Q: What does r²SCAN+U give for Ni4FeO5 (space group #87)?
A: The mean atomic volume is 9.4 Å^3/atom.

Task: estimate the r²SCAN+rVV10 result for Cs2Bi2ThSe6 (space group P-31m).
Answer: mean atomic volume 36.5 Å^3/atom

Task: estimate the r2SCAN result for K6Na5Al3H18 (space group #65).
Answer: mean atomic volume 16.4 Å^3/atom

Q: What does r²SCAN+U give for MnO(SO4) (space group Pnma)?
A: The mean atomic volume is 10.8 Å^3/atom.

Q: What does HSE06 give for RbIF6 (space group #225)?
A: The mean atomic volume is 28.1 Å^3/atom.

Task: estimate the r²SCAN+rVV10 result for Li2BaGeSe4 (space group #121).
Answer: mean atomic volume 25.4 Å^3/atom

Task: estimate the r²SCAN+D4 result for RhO(OH) (space group P212121).
Answer: mean atomic volume 8.1 Å^3/atom

Task: estimate the r²SCAN+U result for LiMn2AsO6 (space group #1).
Answer: mean atomic volume 10.0 Å^3/atom

Q: What does r2SCAN give for Na2ZnSnS4 (space group #121)?
A: The mean atomic volume is 24.8 Å^3/atom.

Task: estimate the r²SCANh result for spinel CdAl2O4 (space group #227).
Answer: mean atomic volume 10.4 Å^3/atom

Task: estimate the HSE06+D3 result for W2Br3Cl3 (space group #189).
Answer: mean atomic volume 25.6 Å^3/atom

Task: estimate the r2SCAN result for CuC4N3 (space group #167).
Answer: mean atomic volume 11.3 Å^3/atom

Task: estimate the HSEsol result for ZrCl2 (space group #62).
Answer: mean atomic volume 24.0 Å^3/atom
Experimentally, ZrCl2 (R3m) has a volume of 21.33 Å³/atom (diffraction).

Task: estimate the r2SCAN result for Mg3AlN3 (space group #10).
Answer: mean atomic volume 11.8 Å^3/atom

Task: estimate the r2SCAN result for MoNi6Al (space group Fm-3m).
Answer: mean atomic volume 11.3 Å^3/atom

Task: estimate the r²SCAN+rVV10 result for NaBaTeF (space group #129).
Answer: mean atomic volume 27.1 Å^3/atom

Task: estimate the r2SCAN result for Li4Pt5O12 (space group #2).
Answer: mean atomic volume 11.2 Å^3/atom

Task: estimate the r²SCAN+rVV10 result for LiCu3Se3 (space group #11).
Answer: mean atomic volume 18.6 Å^3/atom

Q: What does r2SCAN give for MgMoN2 (space group #160)?
A: The mean atomic volume is 9.7 Å^3/atom.
In experiments on MgMoN2 (P63/mmc), the volume is 9.68 Å³/atom (298 K, diffraction).

Task: estimate the r²SCAN+rVV10 result for skutterudite CoAs3 (space group Im-3).
Answer: mean atomic volume 17.1 Å^3/atom
Measurements on it find a volume of 17.20 Å³/atom (diffraction).

Task: estimate the r2SCAN result for ZrTiSn (space group #194).
Answer: mean atomic volume 20.0 Å^3/atom

Task: estimate the r2SCAN result for Li4SnS4 (space group #15).
Answer: mean atomic volume 19.2 Å^3/atom

Q: What does r²SCAN+U give for Cs3NiO2(O2)2 (space group #2)?
A: The mean atomic volume is 22.4 Å^3/atom.

Task: estimate the PBE result for RbIO4 (space group I41/a).
Answer: mean atomic volume 20.7 Å^3/atom
In experiments on it, the volume is 19.04 Å³/atom (diffraction).